DFT results

compound	symmetry	observed	method	volume [Å³/atom]
CdV2O4	Fddd, no. 70	CdV2O4 (Fd-3m): volume = 11.74 Å³/atom (diffraction)	r2SCAN	11.7
Li2CuGa	P4/nmm, no. 129	-	r2SCAN	13.8
Na2BrCl3	C2/m	-	r2SCAN	25.8
Cs4Cr6S7	Pm	-	r2SCAN+rVV10	26.3
AlVBO4	Cmcm, no. 63	-	r2SCAN+U	9.1
Pb3W2Tc2O13	P1, no. 1	-	r2SCAN	14.3
chromium tetraphosphide	C2/c, no. 15	-	r2SCAN+rVV10	15.4
BaCaP2S6	Pc, no. 7	-	PBE	25.0
Ba5Pd2Pb	I4/mcm, no. 140	-	r2SCAN	38.4
Zr2HgC	P63/mmc, no. 194	-	r2SCAN	18.0
W2FeB2	P4/mbm, no. 127	-	r2SCAN	10.5
PdSi2S5	Cm, no. 8	-	optB86b-vdW	21.8
LiLa2FeO6	R-3, no. 148	-	r2SCAN+rVV10	11.1
Hg2Al4Po3Te5	Pm, no. 6	-	r2SCAN+rVV10	33.2
KNa5Bi2	P4/mmm, no. 123	-	r2SCAN+rVV10	28.5
NaSnAs	P63mc, no. 186	-	r2SCAN	30.2